| crystal | symmetry | system | experiment | functional | result |
|---|---|---|---|---|---|
| KLi2BN2 | I4/mmm | - | - | LDA | a 3.827 angstrom; unit cell dimension c 8.993 angstrom; theoretical density 2.315 g/cc; mean nearest-neighbor separation 1.826 angstrom; d_min(N–first shell) 1.336 angstrom; maximum first-shell bond length around nitrogen 1.336 angstrom |
| Ba3 O9 Sn1 Ti2 | P4/mmm, no. 123 | - | - | PBE | a 4.078 angstrom; unit cell dimension c 12.19 angstrom; theoretical density 6.311 g/cc; mean nearest-neighbor separation 2.178 angstrom; d_min(Ba–first shell) 2.845 angstrom; maximum first-shell bond length around barium 2.943 angstrom |
| magnesite (MgCO3) | R-3c, no. 167 | (0001) plane strained biaxially by +1% | unstrained MgCO3 (magnesite, R-3c): a = 4.633, c = 15.016 Å (synthetic), density 3.04 g/cm³ | PBE | a 4.732 angstrom; unit cell dimension c 15.06 angstrom; theoretical density 2.875 g/cc; mean nearest-neighbor separation 1.467 angstrom; d_min(C–first shell) 1.299 angstrom; maximum first-shell bond length around carbon 1.299 angstrom |
| Al5 Cu3 | Pmm2, no. 25 | uniaxially strained by -2.25% along [001] | - | PBE | a 3.801 angstrom; lattice parameter b 5.701 angstrom; unit cell dimension c 5.312 angstrom; theoretical density 4.696 g/cc; mean nearest-neighbor separation 2.613 angstrom; d_min(Cu–first shell) 2.580 angstrom |
| Al1 O3 Y1 | R-3, no. 148 | at 8 GPa | Al1 O3 Y1 (Pnma) at ambient pressure: density 5.37 g/cm³ (298 K, Ce-activated) | PBEsol | a 5.152 angstrom; unit cell dimension c 14.03 angstrom; theoretical density 5.063 g/cc; mean nearest-neighbor separation 1.943 angstrom; d_min(Y–first shell) 2.142 angstrom; maximum first-shell bond length around yttrium 2.336 angstrom |
| B1 P2 Sb1 | P3m1, no. 156 | at 3 GPa | - | rev-vdW-DF2 | a 3.331 angstrom; unit cell dimension c 22.88 angstrom; theoretical density 4.407 g/cc; mean nearest-neighbor separation 2.201 angstrom; d_min(P–first shell) 1.923 angstrom; maximum first-shell bond length around phosphorus 2.570 angstrom |
| Ba1 Ca1 O6 Zr2 | P4/mmm, no. 123 | at 6 GPa | - | PBE | a 4.136 angstrom; unit cell dimension c 8.267 angstrom; theoretical density 5.351 g/cc; mean nearest-neighbor separation 2.223 angstrom; d_min(O–first shell) 2.022 angstrom; maximum first-shell bond length around oxygen 2.112 angstrom |
| Ge2 Si2 Ta1 Ti1 | F222, no. 22 | uniaxially strained by -0.75% along [100] | - | r2SCAN | a 4.869 angstrom; lattice parameter b 8.518 angstrom; unit cell dimension c 8.683 angstrom; theoretical density 7.936 g/cc; mean nearest-neighbor separation 2.570 angstrom; d_min(Si–first shell) 2.549 angstrom |
| Ge2 Pd1 Pt3 Si2 | Pm, no. 6 | uniaxially strained by -0.8% along [001] | - | r2SCAN | a 5.704 angstrom; lattice parameter b 3.644 angstrom; unit cell dimension c 6.041 angstrom; theoretical density 11.81 g/cc; mean nearest-neighbor separation 2.434 angstrom; d_min(Ge–first shell) 2.480 angstrom |
| Fe1 Tl3 Y10 | P63/mmc, no. 194 | - | - | PBE | a 9.790 angstrom; unit cell dimension c 9.662 angstrom |
| Ag5InAsO6 | P312 | +1.5% biaxial strain in the (0001) plane | - | PBEsol | a 5.649 angstrom; unit cell dimension c 6.311 angstrom; theoretical density 7.856 g/cc; mean nearest-neighbor separation 2.059 angstrom; d_min(In–first shell) 2.203 angstrom; maximum first-shell bond length around indium 2.203 angstrom |
| B2 Fe2 Si1 | Cmcm, no. 63 | - | - | PBE | a 2.843 angstrom; lattice parameter b 18.46 angstrom; unit cell dimension c 3.496 angstrom |
| cubic double perovskite Sr2ZnMoO6 | - | - | - | PBEsol | a 7.911 angstrom; theoretical density 5.803 g/cc; mean nearest-neighbor separation 2.099 angstrom; d_min(O–first shell) 1.906 angstrom; maximum first-shell bond length around oxygen 2.049 angstrom |
| VNbO4 | Cmmm | - | - | PBEsol | a 6.568 angstrom; lattice parameter b 6.660 angstrom; unit cell dimension c 2.954 angstrom; theoretical density 5.341 g/cc; mean nearest-neighbor separation 1.971 angstrom |
| ScBa2BiO6 | P4/mmm | +1.5% biaxial strain in the (001) plane | - | PBEsol | a 4.273 angstrom; unit cell dimension c 8.319 angstrom; theoretical density 6.827 g/cc; mean nearest-neighbor separation 2.253 angstrom; d_min(O–first shell) 2.057 angstrom; maximum first-shell bond length around oxygen 2.137 angstrom |
| Pd2 S2 Se1 Te1 | Pc, no. 7 | uniaxially strained by +1.2% along [001] | - | r2SCAN | a 5.705 angstrom; lattice parameter b 5.846 angstrom; theoretical density 5.726 g/cc; mean nearest-neighbor separation 2.336 angstrom; d_min(S–first shell) 2.263 angstrom; maximum first-shell bond length around sulfur 2.428 angstrom |
| Al4 B1 In1 N6 | P3m1, no. 156 | - | - | PBEsol | a 3.094 angstrom; unit cell dimension c 15.21 angstrom; theoretical density 4.183 g/cc; mean nearest-neighbor separation 1.828 angstrom |
| Cd2 Mg1 O4 Sn1 | P4mm, no. 99 | at 5 GPa | - | PBE | a 3.937 angstrom; unit cell dimension c 7.117 angstrom; theoretical density 6.501 g/cc; mean nearest-neighbor separation 2.127 angstrom; d_min(Cd–first shell) 2.290 angstrom; maximum first-shell bond length around cadmium 2.303 angstrom |
| Ga2 Ge1 S4 | R-3m, no. 166 | at 8 GPa | - | rev-vdW-DF2 | a 3.527 angstrom; unit cell dimension c 33.20 angstrom; theoretical density 4.740 g/cc; mean nearest-neighbor separation 2.422 angstrom; d_min(S–first shell) 2.326 angstrom; maximum first-shell bond length around sulfur 2.621 angstrom |
| Ag3In4Sn | Pm | -1% uniaxial strain along [001] | - | PBEsol | a 5.449 angstrom; lattice parameter b 4.543 angstrom; unit cell dimension c 7.166 angstrom; theoretical density 8.450 g/cc; mean nearest-neighbor separation 2.861 angstrom; d_min(In–first shell) 2.783 angstrom |
| Al1 Ga3 In4 N8 | Pm, no. 6 | - | - | PBE | a 5.878 angstrom; lattice parameter b 3.377 angstrom; unit cell dimension c 11.03 angstrom; theoretical density 6.124 g/cc; mean nearest-neighbor separation 2.002 angstrom; β (conventional cell) 90.15 degrees |
| NaLiGe2 | Imm2 | - | - | PBEsol | a 4.598 angstrom; lattice parameter b 7.049 angstrom; unit cell dimension c 6.350 angstrom; theoretical density 2.826 g/cc; mean nearest-neighbor separation 2.571 angstrom |
| Ba2ScTaO6 | Pmm2 | -3% uniaxial strain along [100] | - | r2SCAN | a 3.981 angstrom; lattice parameter b 8.379 angstrom; unit cell dimension c 4.177 angstrom; theoretical density 7.111 g/cc; mean nearest-neighbor separation 2.135 angstrom; d_min(Ba–first shell) 2.763 angstrom |
| CdZnTe2 | P-4m2 | -2% biaxial strain in the (001) plane | - | PBE | a 4.419 angstrom; unit cell dimension c 6.592 angstrom; theoretical density 5.585 g/cc; mean nearest-neighbor separation 2.719 angstrom; d_min(Cd–first shell) 2.837 angstrom; maximum first-shell bond length around cadmium 2.837 angstrom |
| P4 Si3 | P63/m, no. 176 | at 2 GPa | - | PBE | a 9.697 angstrom; unit cell dimension c 3.650 angstrom; theoretical density 2.325 g/cc; mean nearest-neighbor separation 2.238 angstrom; d_min(Si–first shell) 2.237 angstrom; maximum first-shell bond length around silicon 2.245 angstrom |
| Co3 O4 | Fd-3m, no. 227 | at 1.5 GPa | Co3 O4 (Fd-3m) at ambient pressure: a = 8.084 Å (296 K, diffraction); Co3 O4 (spinel, Fd-3m) at ambient pressure: density 6.1 g/cm³ | PBE | a 8.075 angstrom; theoretical density 6.075 g/cc; mean nearest-neighbor separation 1.923 angstrom; d_min(Co–first shell) 1.923 angstrom; maximum first-shell bond length around cobalt 1.924 angstrom; relative volume variation -0.704 % |
| C2 Si1 Ti1 | R3m, no. 160 | (0001) plane strained biaxially by +2% | - | PBEsol | a 3.233 angstrom; unit cell dimension c 15.82 angstrom; theoretical density 3.479 g/cc; mean nearest-neighbor separation 1.940 angstrom; d_min(Ti–first shell) 2.008 angstrom; maximum first-shell bond length around titanium 2.061 angstrom |
| S1 Se2 Te2 Zn5 | Imm2, no. 44 | uniaxially strained by -0.8% along [100] | - | r2SCAN | a 4.075 angstrom; lattice parameter b 4.109 angstrom; unit cell dimension c 28.90 angstrom; theoretical density 5.299 g/cc; mean nearest-neighbor separation 2.473 angstrom; d_min(Te–first shell) 2.600 angstrom |
| In2 P1 Sb1 | R-3m, no. 166 | - | - | PBEsol | a 3.932 angstrom; unit cell dimension c 21.18 angstrom; theoretical density 6.717 g/cc; mean nearest-neighbor separation 2.804 angstrom; d_min(P–first shell) 2.725 angstrom; maximum first-shell bond length around phosphorus 2.725 angstrom |
| Sr2TiNbO6 | P4/mmm | +2.25% biaxial strain in the (001) plane | - | PBE | a 4.097 angstrom; unit cell dimension c 7.914 angstrom; theoretical density 5.150 g/cc; mean nearest-neighbor separation 2.162 angstrom; d_min(Ti–first shell) 1.969 angstrom; maximum first-shell bond length around titanium 2.049 angstrom |
| Bi2 Hf1 Sb4 Sr1 | P4/mmm, no. 123 | at 2 GPa | - | PBEsol | a 5.121 angstrom; unit cell dimension c 8.037 angstrom; theoretical density 9.225 g/cc; mean nearest-neighbor separation 3.198 angstrom; d_min(Bi–first shell) 3.137 angstrom; maximum first-shell bond length around bismuth 4.019 angstrom |
| Cu1 In1 O2 | P4mm, no. 99 | at 6 GPa | - | PBE | a 3.936 angstrom; unit cell dimension c 3.040 angstrom; theoretical density 7.418 g/cc; mean nearest-neighbor separation 2.069 angstrom; d_min(Cu–first shell) 1.973 angstrom; maximum first-shell bond length around copper 1.973 angstrom |